Formula & Space group & Case & Theory & Remark & Result & experiment \\
\hline
hexagonal lutetium gold germanide (LuAuGe) & P63mc, no. 186 & at 8 GPa & DFT (PBEsol) & doubtful & phonon contribution to the basal-plane electrical resistivity at 300 K 45.43 μΩ cm; ρph(300 K) along c 108.5 μΩ cm; λe-ph 0.167; conduction-electron mean free path at 300 K 19.67 nm & LuAuGe (P63mc) at ambient pressure: resistivity = 90 μΩ cm (polycrystal, 300 K) \\
B2 MgAg & Pm-3m & at 5 GPa & DFT (PBEsol) & - & a-axis length 3.219 Å; density ρ 6.580 g cm⁻³; average distance from each atom to its closest neighbor 2.788 Å; min. Ag–1NN distance 2.788 Å; longest center-to-vertex distance in the Ag coordination polyhedron 2.788 Å; volumetric change -5.822 % & MgAg (beta', Pm-3m) at ambient pressure: density = 6.111 g/cm³ (single crystal, 77 K); MgAg (Pm-3m) at ambient pressure: a = 3.23 Å (diffraction) \\
rhombohedral Ga2PAs & R-3m, no. 166 & - & DFT (PBEsol) & - & cell volume per atom 17.6 Å^3/atom & - \\
rocksalt CaTe & - & - & DFT (PBEsol) & - & bulk modulus K 41 GPa & bulk modulus = 41.8 GPa (rocksalt) \\
trigonal yttrium scandium aluminum nitride (YScAlN3) & P3m1, no. 156 & - & WC & - & calculated Eg (direct) 1.417 eV & - \\
zincblende AlAs & F-43m, no. 216 & uniaxial strain ∥ [111]: +1.5% & PET-MAD-S 1.6 (machine-learned potential) & - & cell volume per atom 23.1 Å^3/atom & unstrained AlAs (F-43m): volume = 22.67 Å³/atom (diffraction) \\
rock-salt CaS & Fm-3m & -1.2% uniaxial strain along [001] & DFT (PBE) & - & calculated Eg (direct) 3.170 eV & unstrained CaS (Fm-3m): smallest direct gap = 5.3 eV \\
orthorhombic intermetallic TiAl & Pnma, no. 62 & - & DFT (r2SCAN) & - & density of states within about 0.2 eV of the Fermi energy 0.569 states/eV per atom & - \\
zincblende AlP & - & ε_biax = -0.8% in the (110) plane & DFT (PBEsol) & without LO-TO splitting & top zone-centre optical mode 441 1/cm & unstrained AlP (F-43m): zone-centre TO phonon = 54.6 meV, or 440 cm⁻¹ (300 K) \\
TiWMoNi & F-43m & - & PET-OMat-S (machine-learned potential) & - & cell volume per atom 14.7 Å^3/atom & - \\
MgZnTe2 & P-4m2 & - & PBEsol on HSE06 bands with spin–orbit coupling & - & 300 K ab-plane hole mobility μh 67.53 cm²/Vs; out-of-plane (c-axis) hole mobility at 300 K 59.93 cm²/Vs; average hole mobility in the strained plane at 300 K 67.53 cm²/Vs; component of the hole mobility tensor normal to the strained plane at 300 K 59.93 cm²/Vs & - \\
trigonal PbSb2O6 & P-31m, no. 162 & ε_biax = +2% in the (0001) plane & PET-MAD-S 1.6 (machine-learned potential) & - & lattice thermal conductivity (κxx + κyy + κzz)/3 at 300 K 4.573 W/(m K); phonon thermal conductivity perpendicular to the c-axis at 300 K 5.894 W/(m K); κL along the c axis at 300 K 1.932 W/(m K); direction-averaged lattice contribution to the thermal conductivity at 300 K with every element isotopically pure 4.596 W/(m K) & - \\